Simulation summary

GGA-PBEsol gives ordered EuS₀.₂₅Se₀.₅Te₀.₂₅ (space group Cmmm, orthorhombic) an average volume per atom of 27.2 A^3/atom.

SCAN0 gives BeCdGeS3O (space group P1) an average volume per atom of 18.5 A^3/atom.

As measured, Ge2N2O (Cmc21) has a volume of 13.68 Å³/atom (diffraction). r²SCAN gives Ge₂N₂O (space group Cmc2₁, orthorhombic) an average volume per atom of 13.8 A^3/atom.

GGA-PBEsol predicts that PbHg₂MgS₄ (space group I4̄, tetragonal) has an average volume per atom of 26.6 A^3/atom.

r²SCAN predicts that Mn₂Fe₂PdPt (space group P2/m, monoclinic) (remark: not the ground state) has an average volume per atom of 14.1 A^3/atom.

MS1 predicts that ordered Zr₀.₅Ti₀.₅PtSi (space group P4̄m2, tetragonal) has an average volume per atom of 17.8 A^3/atom.

DFT-LDA predicts that KGaGe (space group P6₃/mmc, hexagonal) has an average volume per atom of 26.3 A^3/atom.

r2SCAN+D3(BJ) predicts that Ti₃InO (space group Cmmm, orthorhombic) has an average volume per atom of 14.9 A^3/atom.

r²SCAN gives PbGeSTe (space group Cm, monoclinic) an average volume per atom of 28.2 A^3/atom.

MACE-MPA-0 (machine-learned potential) gives L12 Pd₃Ag ((001) in-plane biaxial strain of -1.5%) an average volume per atom of 15.8 A^3/atom.

GGA-PBEsol gives LaLuTa₂O₈ (space group C2, monoclinic) an average volume per atom of 12.6 A^3/atom.

GFN1-xTB (tight binding) gives ordered Sn₀.₅Ge₀.₅ (space group Pmma, orthorhombic) an average volume per atom of 28.3 A^3/atom.

MACE-MPA-0 (machine-learned potential) predicts that La2Ni3Ge (space group P-6m2) (-0.5% biaxial strain in the (0001) plane) has an average volume per atom of 20.3 A^3/atom.

SOGGA11 predicts that Ti4Ni4In2BiSb (space group I-4) (-1.5% biaxial strain in the (001) plane) has an average volume per atom of 18.3 A^3/atom.

r2SCAN+SOC predicts that CaAuZn₂Si (space group I4mm, tetragonal) (-3.6% strain applied along the [100] axis) has an average volume per atom of 18.3 A^3/atom.

MACE-MPA-0 (machine-learned potential) gives YCuZn (space group C2/m, monoclinic) an average volume per atom of 19.1 A^3/atom.

PET-OMAD-S (machine-learned potential) predicts that PtPdAgIn (space group Pmmm, orthorhombic) has an average volume per atom of 16.2 A^3/atom.

r²SCAN gives LaTi₂PdIr (space group I4mm, tetragonal) an average volume per atom of 20.4 A^3/atom.

GGA-PBEsol gives Ti₄C₅ (space group I4/m, tetragonal) an average volume per atom of 10.9 A^3/atom.

r2SCAN+rVV10 predicts that ordered In₀.₇₅Al₀.₂₅As₀.₅Sb₀.₂₅P₀.₂₅ (space group Cm, monoclinic) has an average volume per atom of 27.5 A^3/atom.

PET-OMat-S (machine-learned potential) predicts that Ir₂Cu₂Ni (space group C2/m, monoclinic) has an average volume per atom of 13.0 A^3/atom.

r2SCAN+SOC predicts that ordered Mg₀.₂₅Cd₀.₇₅S₀.₅Se₀.₅ (space group R3m, rhombohedral) ((0001) in-plane biaxial strain of -1%) has an average volume per atom of 20.7 A^3/atom.

LAK predicts that CdAgZn (space group P-6m2) has an average volume per atom of 19.3 A^3/atom.

r²SCAN gives AgCuMgSnTe₄ (space group I4̄, tetragonal) an average volume per atom of 31.7 A^3/atom.